{"compound": "CuO", "space_group": "P4_2/mmc", "system": "biaxial ε_∥ = +3%, (100) plane", "method": "vdW-DF-cx", "volume [Å³/atom]": 11.2, "measured": "unstrained CuO (C2/c): volume = 10.13 Å³/atom (diffraction)"}
{"compound": "ZnIn4Sb4S", "space_group": "R3m", "method": "DFT (r2SCAN)", "lowest optical phonon at the zone centre (negative if imaginary) [cm⁻¹]": -25.34}
{"compound": "ScHfMo4", "space_group": "F-43m", "system": "at 5 GPa", "method": "HISS", "volume [Å³/atom]": 17.3}
{"compound": "Ca3AgMg2", "space_group": "P4/mmm", "system": "fixed Ca3AgIn2 cell", "method": "DFT (PBEsol)", "phonon-limited resistivity at 300 K [μΩ cm]": 12.3}
{"compound": "GaBNP", "space_group": "Pmc2_1", "system": "-3.6% [100] uniaxial strain, lateral dimensions fixed", "method": "DFT (PBEsol)", "energy relative to the unstrained cell [meV/atom]": 16.32, "uniaxial stress, positive in tension [GPa]": -12.42}
{"compound": "Y2PtAg", "space_group": "P4/mmm", "method": "PET-OMat-S (machine-learned potential)", "lowest optical phonon at the zone centre (negative if imaginary) [cm⁻¹]": 68.80}
{"compound": "Ru2Ni", "space_group": "P-62m", "method": "hybrid DFT (HSE06)", "remark": "doubtful: it includes the strain energy of another functional's geometry", "formation energy [eV/atom]": 0.24}
{"compound": "CdHfO3", "space_group": "R-3", "system": "biaxial ε_∥ = +0.8%, (10-10) plane", "method": "hybrid DFT (HSE06)", "remark": "without LO-TO splitting", "highest zone-center phonon frequency [cm-1]": 652}
{"compound": "RbNa2LaI6", "space_group": "R3", "method": "hybrid DFT (HSE06)", "theoretical band gap [eV]": 4.58}
{"compound": "BeCd3S2Se2", "space_group": "R3m", "method": "DSH", "theoretical band gap [eV]": 2.45}
{"compound": "CsCdBi", "space_group": "P4/nmm", "method": "PET-MAD-S 1.6 (machine-learned potential)", "volume [Å³/atom]": 39.0}
{"compound": "BaSrScNbO6", "space_group": "Cm", "system": "biaxial ε_∥ = +1%, (001) plane", "method": "DFT (r2SCAN)", "volume [Å³/atom]": 13.8}
{"compound": "Li3MgZn6Al2", "space_group": "R3m", "method": "r2SCAN+D3(BJ)", "formation energy [eV/atom]": -0.17}
{"compound": "TiZr3N4", "space_group": "Pmmm", "method": "DFT (r2SCAN)", "density of states within about 0.2 eV of the Fermi level [states/eV per atom]": 0.357}
{"compound": "HfMnPtRh", "space_group": "F-43m", "method": "PBEsol+DMFT", "largest lasting moment of a d shell in the paramagnet [μB]": 3.912, "largest instantaneous moment of a d shell [μB]": 4.007}
{"compound": "InGaAlAs3", "space_group": "P6_3mc", "method": "DFT (r2SCAN)", "remark": "without LO-TO splitting", "highest zone-center phonon frequency [cm-1]": 370}
{"compound": "GaAl4P5", "space_group": "R3m", "method": "PET-OMAD-S+D3(BJ) (machine-learned potential)", "bulk modulus [GPa]": 87}
{"compound": "CoAlSi", "space_group": "P2_1/m", "method": "HSE03", "density of states within about 0.2 eV of the Fermi level [states/eV per atom]": 0.384, "shear modulus (Hill average) [GPa]": 86.71, "Young's modulus (Hill average) [GPa]": 219.7, "Poisson's ratio (Hill average)": 0.267, "longitudinal speed of sound in a polycrystal [km/s]": 7.571, "transverse speed of sound in a polycrystal [km/s]": 4.270}
{"compound": "In2Al5As6Bi", "space_group": "R3m", "method": "r2SCAN+SOC", "theoretical band gap [eV]": 0.00}
{"compound": "ZnSeSC2O6F6", "space_group": "R3", "method": "DFT (LDA)", "remark": "doubtful: it includes the strain energy of another functional's geometry", "energy of mixing from ZnS2C2O6F6 and ZnSe2C2O6F6 in the R-3 structure [meV/atom]": 1.453}
{"compound": "HfSnS3Se", "space_group": "Pm", "system": "on the lattice of TiSnS3Se", "method": "DFT (LDA)", "density of states within about 0.2 eV of the Fermi level [states/eV per atom]": 0.198}
{"compound": "RhIrNi2Al4", "space_group": "Pmm2", "method": "DFT (PBEsol)", "elastic Debye temperature [K]": 383.3}
{"compound": "Li6AsP", "space_group": "P-3m1", "system": "2:2 superlattice", "method": "DFT (r2SCAN)", "hole mass (harmonic mean over directions) [m_e]": 0.579}
{"compound": "ScRu2RhB2", "space_group": "Cmmm", "method": "revTPSS", "density of states within about 0.2 eV of the Fermi level [states/eV per atom]": 0.557}
{"compound": "Na3InCl6", "space_group": "R-3", "method": "DFT (PBEsol)", "mean electronic relative permittivity": 2.816, "long-wavelength refractive index (mean over directions)": 1.678, "birefringence (extraordinary less ordinary index)": 0.048}
{"compound": "K3HF2", "space_group": "Immm", "method": "DFT (r2SCAN)", "mean electron effective mass [m_e]": 1.04}
{"compound": "InTe-II", "system": "sheared by +4.5% between the [001] and [110] axes", "method": "hybrid DFT (HSE06)", "remark": "without LO-TO splitting", "highest zone-center phonon frequency [cm-1]": 82}
{"compound": "MgCd4Te5", "space_group": "I-4m2", "method": "optB86b-vdW", "volume [Å³/atom]": 34.9}
{"compound": "FrYTe2", "space_group": "P6_3/mmc", "method": "hybrid DFT (HSE06)", "volume [Å³/atom]": 40.3}
{"compound": "SnGe3S2Se6", "space_group": "Pm", "method": "DFT (LDA)", "volume [Å³/atom]": 21.5}
{"compound": "SiBr4", "space_group": "I-42m", "system": "at p = 1 GPa", "method": "r2SCAN+D3(BJ)", "theoretical smallest direct gap [eV]": 4.620}
{"compound": "Cu2ZnGeTe3Se", "space_group": "P1", "method": "hybrid DFT (HSE06)", "theoretical band gap [eV]": 0.78}